First-principles data

When Ge (germanium) (P4<sub>3</sub>2<sub>1</sub>2) is calculated with DFT-PBEsol, the atomic volume is 21 A^3/atom. Measurements on it find a volume of 20.45 Å³/atom (diffraction).
We ran r²SCAN+D3(BJ) on GaInAs<sub>2</sub> (Pmc2<sub>1</sub>) and found that its atomic volume is 25 A^3/atom.
We ran r²SCAN+SOC on Sn<sub>3</sub>Ga<sub>3</sub>Ag<sub>2</sub> (C222) and found that its atomic volume is 21 A^3/atom.
We ran DFT-r2SCAN on MnPd4CuNi3 (Fmm2) and found that its atomic volume is 13 A^3/atom.
When Cs2CeI5Br (Cm) is calculated with DFT-PBEsol, the atomic volume is 44 A^3/atom.
We ran DFT-r2SCAN on Bi<sub>2</sub>Sr<sub>5</sub>O<sub>2</sub> (P4/mmm) and found that its atomic volume is 29 A^3/atom.
When CuY<sub>2</sub>Ca (P4/mmm) is calculated with DFT-PBEsol, the atomic volume is 28 A^3/atom.
We ran DFT-r2SCAN on Mg<sub>2</sub>CaSbAs (P3m1) and found that its atomic volume is 26 A^3/atom.
When AuAg<sub>3</sub> (Pmmn) is calculated with MACE-MPA-0 (machine-learned potential), the atomic volume is 18 A^3/atom.
When tetragonal silver tantalate is calculated with DFT-HSE06, the atomic volume is 12 A^3/atom. Experimentally, AgTaO3 (R3c) has a volume of 12.10 Å³/atom (diffraction).
When Sn<sub>2</sub>In<sub>4</sub>Ag<sub>2</sub>AuCu<sub>3</sub> (Fmm2) is calculated with DFT-r2SCAN, the atomic volume is 21 A^3/atom.
We ran DFT-r2SCAN on Al<sub>5</sub>Cu (Pmmm) and found that its atomic volume is 15 A^3/atom.
We ran DFT-r2SCAN on Cd3HgS2Se2 (R3m) and found that its atomic volume is 27 A^3/atom.
We ran DFT-r2SCAN on AgNiCo<sub>2</sub> (I4/mmm) and found that its atomic volume is 12 A^3/atom.
We ran DFT-r2SCAN on Ti3Zn (Pm-3m) and found that its atomic volume is 16 A^3/atom.
When GaFe<sub>5</sub>V<sub>4</sub> (P4/mmm) is calculated with DFT-r2SCAN (remark: doubtful), the atomic volume is 13 A^3/atom.